First-principles data

| Compound | Space group | System | Theory | Result | experiment |
|---|---|---|---|---|---|
| B19 AuTi | Pmma, No. 51 | at 2.5 GPa | r²SCAN | density of states within about 0.2 eV of the Fermi level 0.679 states/eV per atom; mean Fermi velocity 3.858 10⁵ m/s; spin polarisation near the Fermi level 23.34 %; largest spin moment on one atom 0.866 μB | AuTi (orthorhombic Pmma) at ambient pressure: ordered moment = 0.15 μB (for Ti, neutron diffraction) |
| CdPbSTe | R3m, No. 160 | -1.5% biaxial strain in the (0001) plane | r²SCAN | volume 27 Å³ per atom | - |
| ZnHgCd2S4 | Pm, No. 6 | Pm order with 62% unlike pairs | SevenNet-0 (machine-learned potential) | volume 25 Å³ per atom | - |
| Hf3TiC2S2 | P-3m1 | P-3m1 order with 20% unlike pairs | r²SCAN | formation energy -1.5 eV per atom | - |
| MoClI3 | P63mc | on the lattice of HfClI3 | rev-vdW-DF2 | largest spin moment on one atom 1.484 μB | - |
| PtNiTa6 | Pm-3, No. 200 | - | LDA | volume 16 Å³ per atom | - |
| Fe | Fm-3m, No. 225 | +0.5% uniaxial strain along [111] | r²SCAN | calculated band gap 0.0 eV | unstrained Fe (Im-3m): band gap = 0 eV (a metal, no gap) |
| CuRuNb | I4mm, No. 107 | - | r²SCAN | elastic constant C13 153.5 GPa; elastic constant C33 353.4 GPa; elastic constant C44 77.41 GPa; Poisson's ratio (Hill average) 0.359 | - |
| ZnNa2SiSe4 | I-42m, No. 121 | - | PET-MAD-S 1.6 (machine-learned potential) | lowest optical phonon at the zone centre (negative if imaginary) 62.09 cm⁻¹ | - |
| IrFe3Si4 | R3, No. 146 | - | PBEsol+SOC | density of states within about 0.2 eV of the Fermi level 0.717 states/eV per atom; largest spin moment on one atom 0.417 μB; largest orbital moment on one atom, in size 0.004 μB | - |
| Fe2Sb3 | R-3c, No. 167 | +0.75% biaxial strain in the (0001) plane | rVV10 | net magnetic moment 0.3 μB per atom | - |
| Bi2NiO6 | P42/mnm, No. 136 | spins alternating (001) planes | WC | density of states within about 0.4 eV of the Fermi level 0.427 states/eV per atom; largest spin moment on one atom 1.423 μB | - |